DFT results

At the PBE+D3(BJ) level, monoclinic BiSbTe3 (P2/m) shows a V/N of 33.0 Å3/atom. According to MACE-MPA-0 (machine-learned potential), a neutral vacant As site (next to 4 Al) in trigonal GaAl2PAs2 (P3m1) (24-atom supercell, elemental reference states) has a ΔEf of 3.36 eV. At the PBEsol level, a Mg dopant on an Ag site (next to 8 Ag, 2 Au and 2 Sn) in monoclinic AuAg9InSn (Pm) (on 1 of 18 sublattice sites) shows a N(E) within ~0.4 eV of EF of 0.290 states/eV per atom. At the LDA level, a sheet of 3R-MoSSe (layer count 2) (remark: doubtful) shows an IP of 5.93 eV. At the PBE level, a neutral vacant P site (site 3 of 3) in tetragonal Zn3PbSn2P6 (P-4m2) (24 atoms per supercell) shows a mean outward relaxation of the nearest neighbours around the defect of 0.047 Å and a maximum host-atom displacement Δr_max of 0.423 Å. At the WC level, diamond cubic silicon shows a VRH shear modulus G of 61.59 GPa, a Hill-averaged Young's modulus of 151.4 GPa, a C11 of 155.4 GPa, a C12 of 62.24 GPa, a C44 of 74.24 GPa and a Poisson's ratio (Voigt–Reuss–Hill average) of 0.230. Experimentally, Si (Fd-3m) has a shear modulus of 64 GPa (300 K), a Young's modulus of 165 GPa, a C11 of 165 GPa (cubic, single crystal, 298 K), a C12 of 63.9 GPa (diamond, single crystal, pure), a C44 of 79.6 GPa (single crystal, 298 K, adiabatic) and a Poisson's ratio of 0.279. At the LDA level, a sheet of rhombohedral Pt3Se4S2 (R3) (layer count 2) (remark: doubtful) shows a conduction band minimum below the vacuum level of 4.59 eV. At the PBEsol+D3 level, a neutral vacant As site in cubic Ga4As3P (P-43m) (32-atom supercell, elemental reference states) (remark: doubtful: it includes the strain energy of another functional's geometry) shows a ΔEf of 3.61 eV. According to PBE, a (100) slab of orthorhombic Na4AgCl5 (Immm) (film 6.0 angstroms in thickness) has an IP of 5.02 eV. At the PBEsol level, a (110) slab of tetragonal Cs2RbI3 (I4/mmm) (film 15.1 angstroms in thickness) shows a conduction band minimum below the vacuum level of 1.61 eV. According to HSE06@PBE, MgZn3O4 (P3m1) has a theoretical Eg of 2.99 eV. Measurements on Mg0.25Zn0.75O (alloy, wurtzite, P63mc) find a band gap of 3.8 eV (film, 300 K, optical absorption). At the LAK level, a (110) slab of tetragonal YSc4N5 (I4/m) (film 20.4 angstroms in thickness) shows an IP of 4.19 eV. According to PET-OMat-S (machine-learned potential), a neutral vacant Sb site (site 2 of 2) in rhombohedral GeSb2Se2Te2 (R3m) (28-atom supercell, elemental reference states) (remark: doubtful: it includes the strain energy of another functional's geometry) has a ΔEf of 0.67 eV. According to PBEsol, a (110) slab of monoclinic OsRuAl4 (C2/m) (film 11.8 angstroms in thickness) has an average nearest-neighbour interatomic distance of 2.550 Å, a distance between the top and bottom atomic planes of the slab of 10.73 Å and a shortest interatomic distance of 2.509 Å. According to r²SCAN, a (110) slab of tetragonal NbP (niobium phosphide) (I4_1md) (film 7.1 angstroms in thickness) has a vacuum work function of 3.91 eV. At the PET-OMat-S (machine-learned potential) level, hexagonal TaP (tantalum phosphide) (P-6m2) shows a V/N of 15.9 Å3/atom. At the PBEsol level, a neutral C interstitial in Na2Au (I4/mcm) (24-atom cell) shows a N(E) within ~0.4 eV of EF of 0.326 states/eV per atom. According to RPBE, tetragonal SrCdSbF (P4/nmm) (remark: doubtful) has a hole effective mass mh* harmonically averaged over directions of 0.291 m_0. According to HSE06, a sheet of Mo3SeS5 has a theoretical largest energy gap near the Fermi level of 2.280 eV and a theoretical energy of the lowest unoccupied state relative to the highest occupied state of 2.280 eV. According to rev-vdW-DF2, NbSnS2Se2 (Cm) has a N(E) within ~0.2 eV of EF of 0.393 states/eV per atom. At the r²SCAN level, trigonal MgCdHgZnS4 (P3) shows a theoretical Eg of 1.46 eV. At the r²SCAN level, a (010) slab of monoclinic ScAl5N6 (C2/m) (film 4.4 angstroms in thickness) shows an average nearest-neighbour interatomic distance of 2.018 Å, a distance between the top and bottom atomic planes of the slab of 2.953 Å and a shortest interatomic distance of 1.982 Å. According to PBE+SOC, a (110) slab of tetragonal YScAs2 (P4/mmm) (film 11.2 angstroms in thickness) has a vacuum work function of 4.09 eV. According to PBEsol, a (11-20) slab of diyttrium carbide electride (R-3m) (film 8.9 angstroms in thickness) has a surface energy σ of 1.42 J m-2.